GGA-PBEsol gives ferberite (WFeO₄) ((001) biaxial strain, ε = +1.5%) a near-Fermi-level density of states (DOS, window half-width ≈ 0.4 eV) of 0.473 states/eV per atom, a spin polarization around the Fermi energy of -99.83 %, a largest local magnetic moment (spin contribution) of 3.550 μ_B, an elastic strain energy of 3.514 meV per atom and a mean in-plane normal stress in the tension-positive convention of 3.830 GPa. In experiments on unstrained WFeO4 (P2/c), the ordered moment is 4.75 μB (for Fe, 30 K, neutron powder diffraction). LDA predicts that MoNi4 [I4/m] (+0.75% uniaxial strain along [110]) has a near-Fermi-level density of states (DOS, window half-width ≈ 0.2 eV) of 1.013 states/eV per atom. rev-vdW-DF2 predicts that VWTa₂S₈ [Imm2] (P = 1.5 GPa) has an average volume per atom of 18.0 Å³ per atom. PET-OMat-S (machine-learned potential) predicts that Ni₂CoAlC [P4/mmm] has a Voigt–Reuss–Hill shear modulus of 71.75 GPa, a Young's modulus (Voigt–Reuss–Hill average) of 193.3 GPa, a C11 of 375.1 GPa, a C12 of 124.5 GPa, a C13 of 121.8 GPa and a C33 of 412.5 GPa. r²SCAN gives Co₆VGe₆ [P6/mmm] an enthalpy of formation of -0.07 eV/atom. r²SCAN+D3(BJ) gives C₆H₁₀N₄O [P1̄] an average volume per atom of 9.9 Å³ per atom. In the lab, it shows a volume of 10.34 Å³/atom (123 K, diffraction). HSE06 predicts that HgBa₅ [C2/m] has an average volume per atom of 56.2 Å³ per atom. GGA-PBEsol predicts that Ni₅PdPtCo [P4/mmm] (+0.5% [110] uniaxial strain) has a total magnetic moment per atom of 0.71 μB/atom. evGW0@PBEsol predicts that ε-Bi₂O₃ (+2% [100] uniaxial strain) has an onset energy of strong light absorption (abs. coeff. 10/μm) of 4.068 eV, a reflectivity at 589 nm of 15.76 %, a refractive index n (λ = 589 nm) of 2.317, an extinction coefficient at 589 nm of 0.000, a refractive index n (λ = 193 nm) of 2.398 and an extinction coefficient at 193 nm of 1.591. In experiments on unstrained Bi2O3 (P21/c), the refractive index is 2.45 (at 589 nm). MACE-MPA-0 (machine-learned potential) gives CdCoC4N4Se4 [I-4] (remark: doubtful: it relaxed to a cell whose proportions differ from the given one's by over 8%; without LO-TO splitting) a highest-frequency Γ mode without LO–TO splitting of 2139 1/cm. r²SCAN predicts that TiTe₅ [Cmmm] has a spin polarization around the Fermi energy of 46.25 % and a largest local magnetic moment (spin contribution) of 1.026 μ_B. SCAN0 predicts that NiAs-type MgS [P6₃/mmc] has an average volume per atom of 17.4 Å³ per atom. In the lab, MgS (Fm-3m) shows a volume of 17.61 Å³/atom (diffraction). GGA-PBEsol gives Zn₃BeTe₃S [R3m] a lowest q = 0 optical phonon frequency ν_opt (minus sign if imaginary) of 60.31 1/cm. LDA gives AsSe [Cmc2₁] (P = 4.5 GPa) an average volume per atom of 19.8 Å³ per atom. Experimentally, AsSe (P21/c) at ambient pressure has a volume of 26.68 Å³/atom (diffraction). MACE-MPA-0 (machine-learned potential) gives ZnHgCd₂S₄ [R3m] an enthalpy of formation of -0.53 eV/atom. BEEF-vdW predicts that fcc Cu has an average volume per atom of 12.3 Å³ per atom. Experimentally, Cu (Fm-3m) has a volume of 11.79 Å³/atom (293 K, diffraction). r²SCAN-L predicts that AlTi₅ZrAs₂ [Amm2] has a near-Fermi-level density of states (DOS, window half-width ≈ 0.2 eV) of 0.439 states/eV per atom. PET-OMat-S (machine-learned potential) gives Sn₂MgPbSeS₃ [Cm] a Voigt–Reuss–Hill shear modulus of 21.92 GPa, a Young's modulus (Voigt–Reuss–Hill average) of 54.61 GPa, a Voigt-Reuss-Hill Poisson ratio ν_VRH of 0.246, a longitudinal sound velocity vl (polycrystalline) of 3.492 km/s, a vt (polycrystal) of 2.027 km/s and a Debye temperature ΘD from the average sound velocity of 228.8 K. mBEEF gives Ni₂RhIr₇ [P3m1] (+3% [0001] uniaxial strain) a calculated Eg of 0.00 eV. r²SCAN predicts that InPdCaGe [R3m] has an enthalpy of formation of -0.53 eV/atom. HISS gives Al₃MnY₃SiGe [P6̄] (alternating spin-up and spin-down (101̄0) planes) (remark: doubtful: it includes the strain energy of another functional's geometry) an E − EFM (FM-initialized reference) of -9.54 meV per Mn atom. GW (G₀W₀@r²SCAN) predicts that scheelite WCaO₄ has a calculated smallest direct gap of 6.335 eV and a median energy of optical excitations of 10.91 eV. r²SCAN-L gives Pd5Bi [Cmme] (+0.75% uniaxial strain along [100]) a near-Fermi-level density of states (DOS, window half-width ≈ 0.4 eV) of 0.757 states/eV per atom. PET-OMat-S (machine-learned potential) predicts that Ni₆CoFe₅ [Cmmm] has a lowest q = 0 optical phonon frequency ν_opt (minus sign if imaginary) of 142.3 1/cm. r²SCAN gives AgH₂OCl [Pmma] ((001) biaxial strain, ε = -1%) an electron band mass of 0.38 m_0. TM gives NiMnZr₈ [C2/m] (+1.5% [010] uniaxial strain) a near-Fermi-level density of states (DOS, window half-width ≈ 0.2 eV) of 1.235 states/eV per atom. GGA-PBEsol gives Nb3Ru4Ge4 [Immm] a near-Fermi-level density of states (DOS, window half-width ≈ 0.4 eV) of 0.706 states/eV per atom. HSE03 gives PdSr₃Ba [I4mm] a calculated Eg of 0.00 eV. RPA@r²SCAN predicts that PdNiV₆ [Pm3̄] has an enthalpy of formation of -0.15 eV/atom. rev-vdW-DF2 predicts that AgC₄N₃ [Ima2] (P = 6 GPa) (remark: doubtful) has an electron band mass of 2.40 m_0. optB88-vdW gives In5Ga2As2Sb5 [R3m] (remark: doubtful: it includes the strain energy of another functional's geometry) an enthalpy of formation of -0.13 eV/atom. WC gives AgBSe2 [C2/c] a calculated smallest direct gap of 1.179 eV.